trigonal LaLi2InO4 (space group P-3m1, no. 164); r2SCAN+D3(BJ)-ATM (remark: doubtful); mh* (harmonic average over directions): 1.864 mₑ
monoclinic La3Y3Bi3TeSe2 (space group Cm, no. 8); DFT-PBEsol; longitudinal sound velocity vl (polycrystalline): 3.835 km s⁻¹; aggregate shear-wave velocity VS: 2.132 km s⁻¹; θD from elastic constants: 228.3 K
tetragonal Nb5Ru (space group P4/mmm, no. 123), -0.8% uniaxial strain along [100]; rVV10; D(E) averaged from about 0.2 eV below to about 0.2 eV above EF: 0.832 states/eV per atom; strain energy Es: 0.675 meV per atom; uniaxial stress σ (positive in tension): -1.343 GPa
rhombohedral silver aluminium diselenide (space group R-3m, no. 166); SCAN; calculated E_gap: 1.31 eV; vs experimental value: AgAlSe2 (I-42d): band gap 2.55 eV
Fe3Ni4Ga (space group P4/mmm); DFT-PBEsol; D(E) averaged from about 0.2 eV below to about 0.2 eV above EF: 0.857 states/eV per atom; spin polarization around the Fermi energy: -43.95 %; Hill shear modulus: 84.75 GPa; isotropic Young's modulus in the Voigt–Reuss–Hill (VRH) scheme: 222.8 GPa; second-order elastic constant C11: 251.3 GPa; second-order elastic constant C12: 171.9 GPa
monoclinic MgAgSe2O6 (space group C2/m, no. 12), +1.2% uniaxial strain along [100]; SevenNet-l3i5 (machine-learned potential); mean atomic volume: 15.9 A^3/atom
GaAlInB2N5 (space group Cm); DFT-r2SCAN; ρ: 5.338 g/cm^3; avg. NN distance rNN: 1.712 Å; unit-cell edge length a: 15.49 Å; lattice parameter b: 2.948 Å; lattice parameter c: 4.299 Å; conventional unit-cell parameter β: 106.0 degrees
orthorhombic diphosphorus trisulfide (space group Pmn21, no. 31); optB88-vdW (remark: without LO-TO splitting); highest Γ-point phonon frequency: 485 cm⁻¹
Mg3BN3 (space group P4/mmm); PET-MAD-S 1.6 (machine-learned potential); Hill shear modulus: 50.18 GPa; isotropic Young's modulus in the Voigt–Reuss–Hill (VRH) scheme: 131.9 GPa; second-order elastic constant C11: 275.6 GPa; second-order elastic constant C12: 26.24 GPa; second-order elastic constant C13: 42.76 GPa; second-order elastic constant C33: 292.9 GPa
Rb2CaMgAs2 (space group P-4m2); DFT-r2SCAN; mean atomic volume: 31.7 A^3/atom
cubic Mg2NiAu (space group Fm-3m, no. 225), on the lattice of Mg2NiCu; DFT-HSE06; D(E) averaged from about 0.2 eV below to about 0.2 eV above EF: 0.299 states/eV per atom; largest local spin magnetic moment μ_spin: 0.000 μB
monoclinic CdN6 (space group C2, no. 5), at 15 GPa; DFT-r2SCAN; wavenumber of the lowest-lying optical phonon at the Brillouin zone centre (negative if imaginary): 71.00 cm⁻¹; average electronic part of the relative permittivity: 4.416; directionally averaged long-wavelength refractive index: 2.101
tetragonal V2MoZn (space group P4/nmm, no. 129); r2SCAN+D3(BJ); heat of formation: -0.04 eV atom⁻¹
tetragonal RbKSe (space group P42/mmc, no. 131); PET-OMAD-S+D3(BJ) (machine-learned potential); wavenumber of the lowest-lying optical phonon at the Brillouin zone centre (negative if imaginary): 61.68 cm⁻¹; κl,avg (300 K): 1.671 W/m-K; κ_lat ⊥ c at 300 K: 1.714 W/m-K; lattice thermal conductivity in the c direction at 300 K: 1.584 W/m-K; isotropic average of the lattice thermal conductivity tensor at 300 K in the absence of isotopic disorder: 1.679 W/m-K
trigonal NbSi3C4 (space group P3m1, no. 156); MACE-MPA-0 (machine-learned potential); heat of formation: -0.11 eV atom⁻¹
trigonal TiSiC2 (space group P3m1, no. 156); DFT (LDA) (remark: without LO-TO splitting); highest Γ-point phonon frequency: 730 cm⁻¹